First-principles data

We ran r2SCAN+D3(BJ) on tetragonal MgAl2Se4 (I-4) and found that its calculated smallest direct gap is 3.396 eV.
When AlAsO4 (Cmmm) is calculated with hybrid DFT (HSE06), the calculated smallest direct gap is 3.526 eV and the hole mass (harmonic mean over directions) is 1.255 m_e.
We ran B3LYP on tetragonal In3P2Sb (I-4m2) (at p = 2 GPa) and found that its calculated smallest direct gap is 1.014 eV.
We ran DD-r2SCANH on orthorhombic perovskite KNbO3 (under biaxial strain of -0.8% in the (010) plane) and found that its calculated smallest direct gap is 5.092 eV.
We ran hybrid DFT (HSE06) on orthorhombic Ga2Al2As3Sb (Cmm2) (uniaxial [010] strain of +2%) and found that its calculated smallest direct gap is 1.037 eV, its energy relative to the unstrained cell is 3.182 meV/atom and its uniaxial stress, positive in tension is 2.067 GPa.
We ran hybrid DFT (HSE06) on rhombohedral ZnHfO3 (R3c) (uniaxial [1-100] strain of +0.75%) and found that its calculated smallest direct gap is 5.345 eV.
When trigonal B4NP3 (P3m1) is calculated with DFT (r2SCAN), the calculated smallest direct gap is 0.725 eV.
We ran DFT (r2SCAN) on triclinic MgZn2In2Se6 (P1) (under biaxial strain of +2% in the (100) plane) and found that its calculated smallest direct gap is 1.430 eV.
We ran M06-HF on tetragonal CdSiN2 (I-42d) (at p = 4 GPa) and found that its calculated smallest direct gap is 10.44 eV.
When orthorhombic B2NP (Pmc2_1) (+3.6% (001) biaxial strain, out-of-plane dimension fixed) is calculated with hybrid DFT (HSE06), the calculated smallest direct gap is 1.848 eV.
When rhombohedral K2ScTlI6 (R3) is calculated with HISS, the calculated smallest direct gap is 3.814 eV.
When cubic KTaO3 (Pm-3m) (sheared by +5.4% between the [001] and [110] axes) is calculated with DD-RSH-CAM, the calculated smallest direct gap is 5.086 eV. In the lab, unstrained KTaO3 (Pm-3m) shows a smallest direct gap of 4.35 eV (single crystal, spectroscopic ellipsometry).
We ran DFT (r2SCAN) on tetragonal Al5As4Sb (I-4) (uniaxial [001] strain of -0.8%) and found that its calculated smallest direct gap is 2.122 eV.
When HP3-SiS2 ([110] axis strained by +2.25%, remaining dimensions unchanged) is calculated with TASK, the calculated smallest direct gap is 4.505 eV.
We ran hybrid DFT (HSE06) on CdPb3S4 (R3m) (at 0.5 GPa) and found that its calculated smallest direct gap is 2.033 eV.
We ran B3PW91 on trigonal BaVAsO6 (P312) and found that its calculated smallest direct gap is 3.208 eV.